{"formula": "Zr6ON2", "sg": "Pnnm", "xc": "r2SCAN", "unscreened Drude plasma energy [eV]": 2.28, "lowest principal unscreened plasma frequency [eV]": 1.86, "solar absorptance at zero transmittance [%]": 49, "daylight transmittance of a 10 nm film [%]": 31, "average interband contribution to Im(ε) in the 800–2500 nm range": 28}
{"formula": "UPd2Al3", "sg": "P6/mmm", "xc": "r2SCAN", "unscreened Drude plasma energy [eV]": 3.84, "lowest principal unscreened plasma frequency [eV]": 3.43, "lowest volume plasmon energy Ep [eV]": 15.53, "Q_LSP (−ε′/ε″) at 633 nm": 0.12, "solar absorptance at zero transmittance [%]": 42, "daylight transmittance of a 10 nm film [%]": 30, "lab value": "plasma energy = 5.46 eV (Optical reflectivity)"}
{"formula": "orthorhombic CaZn3Al2", "sg": "Cmcm", "xc": "r2SCAN", "unscreened Drude plasma energy [eV]": 4.23, "lowest principal unscreened plasma frequency [eV]": 2.73, "lowest volume plasmon energy Ep [eV]": 12.49, "Q_LSP (−ε′/ε″) at 633 nm": 0.15, "solar absorptance at zero transmittance [%]": 33, "daylight transmittance of a 10 nm film [%]": 10}
{"formula": "trigonal Ga2CrTe4", "sg": "P-3m1", "xc": "r2SCAN+rVV10", "unscreened Drude plasma energy [eV]": 2.05, "lowest principal unscreened plasma frequency [eV]": 1.90, "lowest volume plasmon energy Ep [eV]": 15.83, "solar absorptance at zero transmittance [%]": 69, "daylight transmittance of a 10 nm film [%]": 54, "bandwidth of hyperbolic dispersion [eV]": 0.00}
{"formula": "tetragonal TiTaCrRu", "sg": "P4mm", "xc": "r2SCAN", "unscreened Drude plasma energy [eV]": 4.92, "lowest principal unscreened plasma frequency [eV]": 4.42, "lowest volume plasmon energy Ep [eV]": 15.92, "solar absorptance at zero transmittance [%]": 44, "daylight transmittance of a 10 nm film [%]": 15, "bandwidth of hyperbolic dispersion [eV]": 0.00}
{"formula": "Ti5Sb3P", "sg": "P63/mcm", "xc": "r2SCAN", "unscreened Drude plasma energy [eV]": 2.69, "lowest principal unscreened plasma frequency [eV]": 2.54, "lowest volume plasmon energy Ep [eV]": 18.25, "Q_LSP (−ε′/ε″) at 633 nm": 0.03, "solar absorptance at zero transmittance [%]": 45, "daylight transmittance of a 10 nm film [%]": 29}
{"formula": "cubic NbCo4Zn", "sg": "F-43m", "xc": "r2SCAN", "unscreened Drude plasma energy [eV]": 3.60, "lowest volume plasmon energy Ep [eV]": 15.93, "Q_LSP (−ε′/ε″) at 633 nm": 0.18, "solar absorptance at zero transmittance [%]": 38, "daylight transmittance of a 10 nm film [%]": 20, "average interband contribution to Im(ε) in the 800–2500 nm range": 53}
{"formula": "orthorhombic NbMnNiPt", "sg": "Pmmm", "xc": "r2SCAN", "unscreened Drude plasma energy [eV]": 3.89, "lowest principal unscreened plasma frequency [eV]": 3.41, "lowest volume plasmon energy Ep [eV]": 14.53, "solar absorptance at zero transmittance [%]": 40, "daylight transmittance of a 10 nm film [%]": 12, "bandwidth of hyperbolic dispersion [eV]": 0.00}
{"formula": "tetragonal ScAl3", "sg": "I4/mmm", "xc": "r2SCAN", "unscreened Drude plasma energy [eV]": 4.96, "lowest principal unscreened plasma frequency [eV]": 4.72, "lowest volume plasmon energy Ep [eV]": 15.51, "solar absorptance at zero transmittance [%]": 39, "daylight transmittance of a 10 nm film [%]": 15, "bandwidth of hyperbolic dispersion [eV]": 0.00}
{"formula": "orthorhombic Ta12Sn3Sb", "sg": "Pmmm", "xc": "r2SCAN", "unscreened Drude plasma energy [eV]": 3.34, "lowest volume plasmon energy Ep [eV]": 19.61, "solar absorptance at zero transmittance [%]": 44, "daylight transmittance of a 10 nm film [%]": 18, "bandwidth of hyperbolic dispersion [eV]": 0.00, "average interband contribution to Im(ε) in the 800–2500 nm range": 34}
{"formula": "cubic Mn3InC", "sg": "Pm-3m", "xc": "r2SCAN", "unscreened Drude plasma energy [eV]": 2.32, "lowest volume plasmon energy Ep [eV]": 14.70, "solar absorptance at zero transmittance [%]": 50, "daylight transmittance of a 10 nm film [%]": 26, "average interband contribution to Im(ε) in the 800–2500 nm range": 24}
{"formula": "monoclinic La2Mg3Pd2", "sg": "C2/m", "xc": "r2SCAN", "unscreened Drude plasma energy [eV]": 3.41, "lowest principal unscreened plasma frequency [eV]": 2.52, "lowest volume plasmon energy Ep [eV]": 10.70, "Q_LSP (−ε′/ε″) at 633 nm": 0.43, "solar absorptance at zero transmittance [%]": 38, "daylight transmittance of a 10 nm film [%]": 28}